{"compound": "Se", "space_group": "Pbam", "method": "DFT-LDA", "remark": "doubtful: it includes the strain energy of another functional's geometry", "energy difference ΔE with respect to the C2/m phase [meV atom⁻¹]": 0.61}
{"compound": "polydymite (Ni₃S₄)", "experiment": "volume 16.05 Å³/atom (diffraction)", "method": "r2SCAN meta-GGA", "volume per atom [Å3/atom]": 14.8}
{"compound": "Zn5S3Se2", "space_group": "R3m", "method": "r²SCAN+D3(BJ)-ATM", "volume per atom [Å3/atom]": 20.6}
{"compound": "WMo₂ReS₈", "space_group": "Pmm2", "system": "under uniaxial strain of +2% in the [100] direction", "method": "r²SCAN+D3(BJ)", "D(E) averaged from about 0.4 eV below to about 0.4 eV above EF [states/eV per atom]": 0.245, "energy difference ΔE with respect to the unstrained lattice [meV atom⁻¹]": 3.055, "stress along the uniaxial loading direction (positive for tension) [GPa]": 2.622}
{"compound": "ordered Mg₀.₆Zn₀.₄O", "space_group": "R3̄m", "method": "DFT-LDA", "calculated Eg^dir [eV]": 2.391}
{"compound": "ordered In₀.₂Ga₀.₆Al₀.₂Sb", "space_group": "Imm2", "system": "+1.2% isotropic strain within the (001) plane", "method": "DFT (PBE)", "remark": "doubtful", "energy difference ΔE with respect to the unstrained lattice [meV atom⁻¹]": 1.727}
{"compound": "cubic BaTiO3", "space_group": "Pm-3m", "system": "at 4 GPa, started as Pm-3m", "experiment": "BaTiO3 (cubic perovskite, Pm-3m) at ambient pressure: bulk modulus 200 GPa", "method": "SevenNet-0 (machine-learned potential)", "K0 [GPa]": 177}
{"compound": "Zr₃WRu₂Si₃", "space_group": "Amm2", "method": "MS2", "D(E) averaged from about 0.2 eV below to about 0.2 eV above EF [states/eV per atom]": 0.355}
{"compound": "CoNi3Si4", "space_group": "Pm", "system": "+3% uniaxial strain along [010]", "method": "r²SCAN+rVV10", "D(E) averaged from about 0.2 eV below to about 0.2 eV above EF [states/eV per atom]": 0.275}
{"compound": "HfZr₂S₆", "space_group": "P3̄m1", "method": "optB88-vdW", "calculated energy band gap [eV]": 0.90}
{"compound": "ordered Sc₀.₂₅Al₀.₇₅N", "space_group": "Pm3̄m", "system": "under uniaxial strain of +2% in the [110] direction", "method": "r²SCAN0", "calculated Eg^dir [eV]": 4.369}
{"compound": "CrTiCN", "space_group": "R3m", "system": "-1% biaxial strain in the (0001) plane", "method": "DFT (PBEsol)", "a-axis lattice constant [angstrom]": 2.930, "c lattice constant [angstrom]": 14.26, "calculated density [g/cm3]": 5.916, "average nearest-neighbor distance [angstrom]": 2.037, "smallest first-neighbour distance of nitrogen [angstrom]": 2.078, "longest N–neighbour distance in the first coordination sphere [angstrom]": 2.092}
{"compound": "ordered Si₀.₅Ge₂.₅P₄", "space_group": "Pm", "method": "PET-MAD-S 1.6 (machine-learned potential)", "formation energy from the elements [eV atom⁻¹]": 0.20}
{"compound": "AlB₃N₂As₂", "space_group": "Pmm2", "method": "rev-vdW-DF2", "a-axis lattice constant [angstrom]": 3.162, "b-axis lattice constant [angstrom]": 6.275, "c lattice constant [angstrom]": 5.499, "calculated density [g/cm3]": 3.611, "average nearest-neighbor distance [angstrom]": 1.633, "smallest first-neighbour distance of boron [angstrom]": 1.384}
{"compound": "Li2Pd2PtSN8", "space_group": "C2/m", "system": "+0.75% shear strain between [010] and [001]", "method": "DFT (PBE)", "average nearest-neighbor distance [angstrom]": 1.898, "smallest first-neighbour distance of palladium [angstrom]": 2.048, "longest Pd–neighbour distance in the first coordination sphere [angstrom]": 2.091}
{"compound": "Cd2HgSe3", "space_group": "I-4m2", "method": "PW91", "remark": "doubtful: so small a gap may close between the k-points", "calculated energy band gap [eV]": 0.02}